Simulation summary

TaNbCo4 in P-3m1, P-3m1 order with 38% unlike pairs; r2SCAN meta-GGA; D_calc 10.90 g/cc; ⟨dNN⟩ 2.500 angstrom; lattice parameter a 4.788 angstrom; cell length c 15.64 angstrom
C4H12CuN2O4 in P2_1/c, under 0.5 GPa; mTASK (remark: doubtful: the run may have ended in a false, metastable or unconverged electronic or spin state); electron band mass 6.38 mₑ
MgAu2Ga in Fm-3m; TM; atomic volume 16.6 Å³/atom [measured: MgAu2Ga (P63/mmc): volume 17.91 Å³/atom (297 K, diffraction)]
Ag3AuHg2O8 in P-1, uniaxial strain ε = +2% along [100]; r2SCAN meta-GGA (remark: doubtful); reciprocal of the direction-averaged inverse hole effective mass 3.914 mₑ
MnFeCo3Ni3 in P4mm, (001) plane strained biaxially by +2.4%; SCAN; mean density of states in a window of roughly ±0.2 eV centred on EF 0.636 states/eV per atom; spin polarisation in the vicinity of the Fermi level -54.81 %; largest single-site spin moment (m_max) 3.425 μ_B
SrYAuS3 in Cmcm; HSE06 hybrid DFT; calculated Eg^dir 2.533 eV
Sc2Ag2Cu2InSn in P-4m2; r2SCAN meta-GGA (remark: doubtful); isotropic aggregate VS 2.094 km/s; Debye temperature derived from elastic moduli 268.8 K
CoPt4Fe3 in I4/mmm; r2SCAN meta-GGA (remark: not the ground state); largest single-site spin moment (m_max) 3.364 μ_B